## PbAu₂Ca₂ (space group P4/mbm)
PET-OMAD-S (machine-learned potential) results
atomic volume: 24.1 Å³ per atom
experiment: volume = 24.72 Å³/atom (293 K, diffraction)